First-principles data

A neutral O vacancy in Hg2Ta2O7 (Fd-3m) was studied in r²SCAN, where its change of the net moment by a vacancy equals 0.00 μB. Within r²SCAN, Cs₂Ba₃Mo₃Re₂O₂₀ (I-4, #82) is found to have a density of 4.93 g/cm³, an energy above competing phases of 27 meV/atom and a cohesive energy of 5.66 eV/atom. Within HSE06, orthorhombic germanium monosulfide is found to have a theoretical least direct gap of 1.79 eV and a theoretical band gap with spin-orbit coupling of 1.65 eV. In the lab, it shows a smallest direct gap of 1.6 eV (single crystal, room-temperature absorption) and a band gap of 1.59 eV (single crystal, room-temperature absorption). Within r2SCAN+rVV10, CuGaSiTe₄ (I-4, #82) is found to have a density of 5.52 g/cm³, an energy above competing phases of 3 meV/atom and a cohesive energy of 3.36 eV/atom. In experiments on CuGaSiTe4 (tetragonal), the density is 5.32 g/cm³ (experimental density). Within r2SCAN+rVV10, the (001) face of Ca₄SnSe₅ (I4/m, #87) is found to have a surface energy of 0.49 J/m². Within r²SCAN, K₃ScAs₂ (Ibam, #72) is found to have a bulk modulus of 20 GPa. Within r²SCAN, KLi₃Ba₂Y₂ZrO₉ (C222₁, #20) is found to have a magnetic moment of 0.00 μB per atom. Within r2SCAN+rVV10, Li₂Sr₂Sn₂Te₅ (P-3m1, #164) is found to have a volume of 31.4 Å³ per atom. Within r2SCAN+rVV10, B2 LaTl is found to have a volume of 30.8 Å³ per atom. Experimentally, it has a volume of 30.49 Å³/atom (diffraction). Within r²SCAN, AcTeBr (Pnma, #62) is found to have a shear modulus of 13 GPa and a Young's modulus of 34 GPa. Within PBEsol, TaNiP (Pnma, #62) is found to have a theoretical band gap of 0.00 eV. Pb19SnO20 (P4) was studied in r²SCAN, where its magnetic moment equals 0.00 μB per atom. Within HSE06, Lu₂Bi₂In₂S₉ (P2₁/m, #11) is found to have a theoretical band gap of 2.59 eV. Within HSE06, Na₂₄AuV₇Cl₄₈ (C2/m, #12) is found to have a largest atomic moment of 1.75 μB, a magnetisation of 0.01 T and a lead of parallel spins over the best other order of -3 meV per magnetic atom. Within HSE06, PbMg₂O₄ (P4₁22, #91) is found to have a theoretical band gap of 2.92 eV. Na₁₃Nb₄O₁₇ (P-1, #2) was studied in HSE06, where its theoretical least direct gap equals 2.91 eV. Within r²SCAN, Co₂ZrAl (Fm-3m, #225) is found to have a density of 6.97 g/cm³, an energy above competing phases of -85 meV/atom, a cohesive energy of 5.18 eV/atom and a states at Fermi level of 0.24 per eV per atom. Within r²SCAN, the (100) face of SrLa₂Sb₅Se₄S₈ (P1, #1) (remark: on the S side of (100), with the saddle 0.09 eV below the gas) is found to have a barrier to splitting gaseous H2O in r2SCAN of 0.00 eV. Within r2SCAN+rVV10, the (001) face of thallium tungstate (Tl₂WO₄) (C2, #5) is found to have a surface energy of 0.24 J/m². BaMgO2 (P3121) (element: O, temperature: 1200, vacancies: 2) was studied in PET-MAD corrected by r2SCAN+U, by classical dynamics, where its activation energy of O's diffusion with 2% of its sites empty, in dynamics under a potential corrected by DFT equals 1.26 eV. Within r2SCAN+U+rVV10, CuTaO₃ (R-3c, #167) is found to have a shear modulus of 84 GPa and a Young's modulus of 225 GPa. The (101) face of Cs₈Na₄La₄H₈OF₁₄ (Pmm2, #25) was studied in r²SCAN, where its surface energy equals 0.26 J/m². Within r²SCAN, Ba₅Lu₂Hf₂O₁₁F₂ (I4/mmm, #139) is found to have a magnetic moment of 0.00 μB per atom. Ga4As2O9 (Pbam) was studied in r2SCAN+rVV10, where its density equals 5.22 g/cm³, its energy above competing phases equals 12 meV/atom and its cohesive energy equals 4.78 eV/atom.